Computed values

1. Mo5As4 (I4/m): PET-OMat-S (machine-learned potential) atomic volume 17.2 Å³/atom
2. ZrV2N3 (P-3m1, trigonal): PBEsol atomic volume 9.5 Å³/atom
3. AuZn (P63/mmc): SevenNet-l3i5 (machine-learned potential) atomic volume 19.3 Å³/atom [observed: AuZn (Pm-3m): volume = 15.48 Å³/atom (diffraction)]
4. vacancy-ordered double perovskite Cs2SnCl6 (Fm-3m, cubic): MACE-MPA-0 (machine-learned potential) atomic volume 34.6 Å³/atom [observed: volume = 30.97 Å³/atom (diffraction)]
5. Rb2Pt3S4 (Fmmm, orthorhombic): RPBE atomic volume 28.7 Å³/atom [observed: volume = 25.59 Å³/atom (diffraction)]
6. Ru (Cmcm, orthorhombic): MACE-MPA-0 (machine-learned potential) atomic volume 13.9 Å³/atom [observed: Ru (P63/mmc): volume = 13.57 Å³/atom (diffraction)]
7. Al2CO (R3m, rhombohedral): PBEsol atomic volume 11.4 Å³/atom
8. MnP-type PdGe (Pnma): WC atomic volume 16.2 Å³/atom [observed: volume = 15.75 Å³/atom (diffraction)]
9. Al2GaP2As (P3m1, trigonal): PBEsol atomic volume 21.1 Å³/atom
10. SnSi5 (P3m1, trigonal): PBEsol atomic volume 22.2 Å³/atom
11. Al2PSb (R3m, rhombohedral): PBEsol atomic volume 24.6 Å³/atom
12. antifluorite Na2Se (Fm-3m, cubic): LDA atomic volume 24.7 Å³/atom [observed: volume = 26.31 Å³/atom (diffraction)]
13. AuCu3-type LaPb3: PBE atomic volume 30.8 Å³/atom [observed: volume = 29.52 Å³/atom (diffraction)]
14. Ta (Im-3m, cubic): PET-OMat-S (machine-learned potential) atomic volume 18.2 Å³/atom [observed: volume = 18.01 Å³/atom (diffraction)]
15. β-ThCl4: PBEsol atomic volume 26.8 Å³/atom [observed: volume = 26.88 Å³/atom (diffraction)]
16. Fe2P-type Pt2Ge: PBEsol atomic volume 15.2 Å³/atom